crystal & symmetry & case & functional & remark & top zone-centre optical mode [cm^-1] & lab value \\
\hline
HfSn2S6 & R-3 & - & MACE-MPA-0+D3(BJ) (machine-learned potential) & without LO-TO splitting & 333 & - \\
TiZnBi & I4/mmm & [110], [001] shear strain component = +5.4% & PBEsol & without LO-TO splitting & 267 & - \\
MgScSi2 & P4/mmm & - & r2SCAN & without LO-TO splitting & 322 & - \\
Pd3In & Pmmn & - & PET-MAD-S 1.6 (machine-learned potential) & without LO-TO splitting & 200 & - \\
Na2AgCl3 & Immm & under biaxial strain of -2% in the (001) plane & PBE0 & without LO-TO splitting & 207 & - \\
PbCd2SeTe2 & Cm & - & r2SCAN & without LO-TO splitting & 180 & - \\
HfAl5 & Cmmm & - & PET-OMat-S (machine-learned potential) & without LO-TO splitting & 302 & - \\
CuAgHgSiSeTe3 & P1 & in the NaAgHgSiSeTe3 lattice & PET-OMAD-S (machine-learned potential) & without LO-TO splitting & 380 & - \\
Al2In2GaN5 & R-3m & - & r2SCAN & without LO-TO splitting & 722 & - \\
GdAlO3 & R-3c & - & PBEsol & without LO-TO splitting & 756 & - \\
CsRbCaCl4 & I4mm & - & PBEsol & without LO-TO splitting & 289 & - \\
BaRhAsO6 & P312 & in the BaRhSbO6 lattice & PBEsol & without LO-TO splitting & 651 & - \\
indium antimonide (InSb) & P4/nmm & - & LDA & without LO-TO splitting & 149 & InSb (F-43m): highest zone-centre phonon 179.5 cm⁻¹ (300 K, THz-TDS and far-FTIR reflectivity) \\
manganese aluminum (MnAl) & Pm-3m & under biaxial strain of -1% in the (111) plane & r2SCAN & without LO-TO splitting & 321 & - \\
Pb3Zn2Se2Te3 & R3m & in the Hg3Zn2Se2Te3 lattice & PET-OMat-S (machine-learned potential) & without LO-TO splitting & 223 & - \\
Cs2BaCd2Se4 & C2/m & +3.6% [100] uniaxial strain & r2SCAN & without LO-TO splitting & 191 & - \\
ScNiAs & F-43m & - & r2SCAN & without LO-TO splitting & 267 & - \\
LiCuSc2Se4 & I-42m & - & HSE06 & without LO-TO splitting & 313 & - \\
Sr2BiSbO6 & R-3 & at 4 GPa & PBEsol & without LO-TO splitting & 682 & - \\
MgCd2S3 & P3m1 & under biaxial strain of +3.6% in the (0001) plane & PBEsol & without LO-TO splitting & 342 & - \\
LuScV2O8 & I-4m2 & - & r2SCAN & without LO-TO splitting & 940 & - \\
MgAg4P2 & P42/mnm & - & PBEsol & without LO-TO splitting & 358 & - \\
KInO2 & P63/mmc & under biaxial strain of -1% in the (11-20) plane & r2SCAN & without LO-TO splitting & 521 & - \\
Ga5AlP4As2 & P3m1 & +2% uniaxial strain along [11-20] & r2SCAN & without LO-TO splitting & 460 & - \\